First-principles data

With GGA-PBEsol, we obtain for BeMg2Te3 in Cmc21 a polycrystalline longitudinal sound velocity of 3.953 km/s, a transverse sound velocity vt of the polycrystalline aggregate of 1.992 km/s and a Debye temperature derived from elastic moduli of 216.0 K.
Calculations on indium monosulfide (InS) in P63/mmc with DSH yield a calculated minimum direct energy gap of 1.933 eV. Measurements on InS (Pnnm) find a smallest direct gap of 2.44 eV (single crystal, 300 K, optical measurements).
Calculations on La3ZrIr2Rh2 in P4mm (lattice fixed to that of Y3ZrIr2Rh2) with r²SCAN yield a near-Fermi-level density of states (DOS, window half-width ≈ 0.2 eV) of 0.519 states/eV per atom.
Calculations on YCu2Si in Cmcm with vdW-DF-C09 yield a near-Fermi-level density of states (DOS, window half-width ≈ 0.2 eV) of 0.480 states/eV per atom.